We ran PBE on post-perovskite CaIrO3 and found that its density of states within about 0.4 eV of the Fermi level is 0.451 states/eV per atom, its spin polarisation near the Fermi level is -19.58 % and its largest spin moment on one atom is 0.338 μB. We ran HSE06@PBE on an orthorhombic ZnGeN2(100) slab (space group Pna2_1) (10.8 Å slab) and found that its ionization potential is 6.39 eV. When LaPd2Ge2 (space group I4/mmm) is calculated with r2SCAN, the density of states within about 0.4 eV of the Fermi level is 0.535 states/eV per atom. When a neutral missing O atom in Cu2SO4 (space group Fddd) (28-atom cell, μi = μi(pure element)) is calculated with r2SCAN+D3(BJ), the formation energy is 2.86 eV. When a neutral missing As atom (site 2 of 2) in TiAs (space group P6_3/mmc) (32-atom supercell) is calculated with r2SCAN, the density of states within about 0.4 eV of the Fermi level is 0.571 states/eV per atom. In experiments on bulk PbSe0.5Te0.5 (alloy, Fm-3m), the band gap is 0.3 eV (300 K, optical gap). We ran PBEsol on a Pb2SeTe(11-20) slab (space group R-3m) (4.4 Å slab) and found that its theoretical band gap is 1.25 eV. When As substituting for Te (site 1 of 2) in Mg3STe2 (space group P3m1) (1 in 8) is calculated with PBE0, the theoretical widest gap near the Fermi level is 2.217 eV and the theoretical gap between filled and empty levels is 0.000 eV. When GaPb2Sn2 (space group P2/c) is calculated with PBEsol, the lattice constant a is 6.115 Å, the lattice constant b is 6.654 Å, the lattice constant c is 6.650 Å, the density is 8.856 g/cm³, the mean distance to the nearest neighbour is 2.950 Å and the β of the conventional cell is 90.17 °. We ran PBE+D3(BJ) on VReS4 (space group P-6m2) and found that its lattice constant a is 3.133 Å and its lattice constant c is 11.42 Å. We ran PBE on SrPtAs (space group P6_3/mmc) and found that its volume is 24.2 Å³/atom. When a sheet of BiIr2NbS8 (space group Pmn2_1) (1 monolayer) is calculated with r2SCAN+D3(BJ)-ATM, the theoretical smallest direct gap is 0.446 eV. As measured, Co (fcc, Fm-3m) has a work function of 5 eV. When a beta-Co(001) slab (5.2 Å slab) is calculated with PBEsol, the work function is 4.85 eV. We ran LDA on a neutral missing P atom in Al4PAs3 (space group Pmm2) (32-atom supercell) (remark: doubtful: the moment doesn't fit the electron count, so bands are partly filled on this k-mesh) and found that its net spin moment of the cell is 0.697 μB and its largest spin moment on one atom is 0.177 μB. When NaYBi (space group I4/mmm) is calculated with PBEsol, the density of states within about 0.2 eV of the Fermi level is 0.640 states/eV per atom. When the (11-20) surface of MgZnTe2 (space group P3m1) (6.7 Å film) is calculated with PW91 (remark: doubtful: it includes the strain energy of another functional's geometry), the surface energy is 0.31 J/m2. We ran PBE+D3 on Bi incorporated on the Ge sublattice (site 2 of 5) in Ge5SiN8 (space group Pm) (site fraction 1/10) (remark: doubtful: the moment doesn't fit the electron count, so bands are partly filled on this k-mesh) and found that its net spin moment of the cell is 0.500 μB and its largest spin moment on one atom is 0.113 μB. When the (001) surface of Ag4WO4 (space group I4/mmm) (7.3 Å film) is calculated with LDA, the surface energy is 0.60 J/m2. We ran BLYP on P substituting for O (site 3 of 4) in ZnSiO3 (space group Imm2) (1 in 30) and found that its theoretical gap between filled and empty levels is 0.577 eV. We ran optB88-vdW on the (100) surface of TiPdSi2 (space group Pmn21) (5.9 Å film) (remark: doubtful: it includes the strain energy of another functional's geometry) and found that its surface energy is 1.27 J/m2. When ZnHg3Te4 (space group P-43m) is calculated with RPBE, the bulk modulus is 31 GPa. We ran PBEsol on a neutral Ge-on-Pt antisite defect (next to 2 Ge and 4 Si) in Pt2GeSi (space group Pmma) (32-atom cell, μi = μi(pure element)) and found that its formation energy is 3.60 eV. We ran PBEsol on Ge7C (space group P-43m) and found that its lattice constant a is 5.413 Å. We ran PBE on a neutral P interstitial in Al5PAs4 (space group R3m) (30-atom cell) and found that its largest shift of a host atom is 1.089 Å. When the (110) surface of Fe2PtNi (space group Pmmm) (6.4 Å film) is calculated with PBE (remark: doubtful: it includes the strain energy of another functional's geometry), the surface energy is 1.86 J/m2.